Computed values

compound	symmetry	system	method	result	expt.
ordered W$_{0.75}$Mo$_{0.25}$S$_2$	P$\bar{6}$m2	-	r²SCAN+D3(BJ)	unit-cell edge length a 3.168 angstrom; c-axis length 24.79 angstrom; crystal density 6.969 g/cm^3; average distance from each atom to its closest neighbor 2.403 angstrom	-
Al$_2$Ni$_9$Ge	P$\bar{3}$m1	-	GGA-PBEsol	unit-cell edge length a 4.981 angstrom; c-axis length 6.099 angstrom; crystal density 8.299 g/cm^3; average distance from each atom to its closest neighbor 2.476 angstrom	-
Pt3Cd3Ga2	Pmm2	-	GGA-PBE	unit-cell edge length a 4.181 angstrom; lattice parameter b 7.290 angstrom; crystal density 11.89 g/cm^3; average distance from each atom to its closest neighbor 2.625 angstrom; minimum distance from Ga to its nearest neighbors 2.431 angstrom; longest center-to-vertex distance in the Ga coordination polyhedron 2.925 angstrom	-
Mn9Zn3O16	C2	-	PBE+U	unit-cell edge length a 8.269 angstrom; lattice parameter b 8.196 angstrom; c-axis length 9.445 angstrom; conventional-cell β 90.10 °	-
ordered W$_{0.5}$Mo$_{0.5}$Se$_{0.5}$Te$_{1.5}$	P3m1	+1% (0001) biaxial strain	rev-vdW-DF2	unit-cell edge length a 3.512 angstrom; c-axis length 13.74 angstrom; crystal density 8.389 g/cm^3; average distance from each atom to its closest neighbor 2.682 angstrom; minimum distance from Se to its nearest neighbors 2.578 angstrom; longest center-to-vertex distance in the Se coordination polyhedron 2.578 angstrom	-
karelianite (vanadium sesquioxide)	-	15 GPa	GGA-PBEsol	unit-cell edge length a 4.676 angstrom; c-axis length 14.11 angstrom; crystal density 5.590 g/cm^3; average distance from each atom to its closest neighbor 1.912 angstrom	V2O3 (R-3c) at ambient pressure: a = 4.952, c = 14.002 Å (diffraction), density = 4.84 g/cm³ (specific gravity)
ScTaInC	P63mc	+1.6% biaxial strain in the (0001) plane	GGA-PBEsol	unit-cell edge length a 3.258 angstrom; c-axis length 14.49 angstrom; crystal density 8.794 g/cm^3; average distance from each atom to its closest neighbor 2.417 angstrom; minimum distance from C to its nearest neighbors 2.178 angstrom; longest center-to-vertex distance in the C coordination polyhedron 2.272 angstrom	-
2H-barium manganite	P6$_3$/mmc	+0.75% (0001) biaxial strain	GGA-PBEsol	unit-cell edge length a 5.705 angstrom; c-axis length 4.864 angstrom; crystal density 5.821 g/cm^3; average distance from each atom to its closest neighbor 2.099 angstrom; minimum distance from Mn to its nearest neighbors 1.909 angstrom; longest center-to-vertex distance in the Mn coordination polyhedron 1.909 angstrom	unstrained BaMnO3 (2H-BaNiO3 type, P63/mmc): a = 5.699, c = 4.815 Å; unstrained BaMnO3 (β, hexagonal, P63/mmc): density = 6.07 g/cm³ (pycnometry)
TiIrCo2Si4	Pm	at 16 GPa	GGA-PBEsol	unit-cell edge length a 4.985 angstrom; lattice parameter b 3.615 angstrom; c-axis length 5.575 angstrom; crystal density 8.460 g/cm^3; average distance from each atom to its closest neighbor 2.363 angstrom; minimum distance from Ti to its nearest neighbors 2.440 angstrom	-
Co3ZnCr2O8	C2	-	PBE+U	unit-cell edge length a 10.32 angstrom; lattice parameter b 5.963 angstrom; c-axis length 5.967 angstrom; conventional-cell β 125.3 °	-
MoTiN$_2$O$_2$	C2/m	-1% (010) biaxial strain	GGA-PBEsol	unit-cell edge length a 12.56 angstrom; lattice parameter b 3.746 angstrom; c-axis length 6.527 angstrom; crystal density 4.612 g/cm^3; average distance from each atom to its closest neighbor 1.847 angstrom; minimum distance from O to its nearest neighbors 1.797 angstrom	-
ordered LaAl$_{0.5}$In$_{0.5}$Ge$_{0.5}$Si$_{0.5}$	Imm2	-0.75% strain applied along the [100] axis	GGA-PBEsol	unit-cell edge length a 4.274 angstrom; lattice parameter b 4.411 angstrom; c-axis length 15.07 angstrom; crystal density 6.083 g/cm^3; average distance from each atom to its closest neighbor 2.724 angstrom; minimum distance from Al to its nearest neighbors 2.429 angstrom	-
ordered IrAuGa$_{1.5}$Al$_{1.5}$	Pm	-1.6% strain applied along the [001] axis	LDA	unit-cell edge length a 5.197 angstrom; lattice parameter b 4.255 angstrom; c-axis length 7.235 angstrom; crystal density 11.09 g/cm^3; average distance from each atom to its closest neighbor 2.504 angstrom; minimum distance from Au to its nearest neighbors 2.476 angstrom	-
Al$_3$Mn$_4$Nd$_2$	Cmce	-	GGA-PBE	unit-cell edge length a 5.680 angstrom; lattice parameter b 15.98 angstrom; c-axis length 7.329 angstrom	-
epsilon-tantalum nitride	P$\bar{6}$2m	-	GGA-PBE	unit-cell edge length a 5.228 angstrom; c-axis length 2.924 angstrom; crystal density 14.03 g/cm^3; average distance from each atom to its closest neighbor 2.094 angstrom	a = 5.191, c = 2.906 Å (ε, hexagonal), density = 14.36 g/cm³ (hexagonal, theoretical (X-ray) density)
rhombohedral Fe$_2$S$_3$O$_{12}$	-	+1% (0001) biaxial strain	GGA-PBEsol	unit-cell edge length a 8.364 angstrom; c-axis length 22.18 angstrom; crystal density 2.965 g/cm^3; average distance from each atom to its closest neighbor 1.539 angstrom; minimum distance from O to its nearest neighbors 1.476 angstrom; longest center-to-vertex distance in the O coordination polyhedron 1.481 angstrom	unstrained Fe2S3O12 (R-3): density = 3.097 g/cm³; unstrained Fe2S3O12 (rhombohedral, R-3): a = 8.236, c = 22.179 Å (single crystal, X-ray diffraction)
cubic zirconium nitride	-	-	GGA-PBEsol	unit-cell edge length a 4.554 angstrom; crystal density 7.399 g/cm^3; average distance from each atom to its closest neighbor 2.277 angstrom; minimum distance from Zr to its nearest neighbors 2.277 angstrom; longest center-to-vertex distance in the Zr coordination polyhedron 2.277 angstrom	a = 4.61 Å (rock salt), density = 7.349 g/cm³ (NaCl type, X-ray density)
Al$_6$GaN$_7$	R3m	-	GGA-PBEsol	unit-cell edge length a 3.108 angstrom; c-axis length 53.28 angstrom; crystal density 3.685 g/cm^3; average distance from each atom to its closest neighbor 1.897 angstrom; minimum distance from Al to its nearest neighbors 1.886 angstrom; longest center-to-vertex distance in the Al coordination polyhedron 1.901 angstrom	-
ordered Zr$_{0.5}$Ti$_{0.5}$Si$_2$	C2/m	-	r²SCAN	unit-cell edge length a 14.26 angstrom; lattice parameter b 3.616 angstrom; c-axis length 7.231 angstrom; crystal density 4.479 g/cm^3; average distance from each atom to its closest neighbor 2.515 angstrom; conventional-cell β 90.09 °	-
Ni$_4$B$_3$	C2/c	-2% (001) biaxial strain	LDA	unit-cell edge length a 6.136 angstrom; lattice parameter b 4.693 angstrom; c-axis length 7.849 angstrom; crystal density 8.013 g/cm^3; average distance from each atom to its closest neighbor 1.948 angstrom; minimum distance from Ni to its nearest neighbors 2.019 angstrom	Ni4B3 (C2/c): a = 6.428, b = 4.88, c = 7.819 Å (crystal structure refinement, on the paper's own axes); unstrained Ni4B3 (monoclinic, C2/c): density = 7.43 g/cm³ (theoretical density from lattice)
MnTi2C2	P4/mbm	-	GGA-PBE	unit-cell edge length a 5.468 angstrom; c-axis length 3.186 angstrom	-
CoMnOS	Cm	-2% strain applied along the [010] axis	GGA-PBE	unit-cell edge length a 5.964 angstrom; lattice parameter b 3.227 angstrom; c-axis length 5.665 angstrom; crystal density 4.960 g/cm^3; average distance from each atom to its closest neighbor 2.006 angstrom; minimum distance from Mn to its nearest neighbors 1.992 angstrom	-
NbWS2Se2	P3m1	-	PBE+D3(BJ)	unit-cell edge length a 3.286 angstrom; c-axis length 12.34 angstrom; crystal density 7.176 g/cm^3; average distance from each atom to its closest neighbor 2.478 angstrom	-
Nb$_2$TaC$_3$	Immm	+1% (001) biaxial strain	LDA	unit-cell edge length a 3.159 angstrom; lattice parameter b 4.466 angstrom; c-axis length 9.325 angstrom; crystal density 10.17 g/cm^3; average distance from each atom to its closest neighbor 2.212 angstrom; minimum distance from Ta to its nearest neighbors 2.202 angstrom	-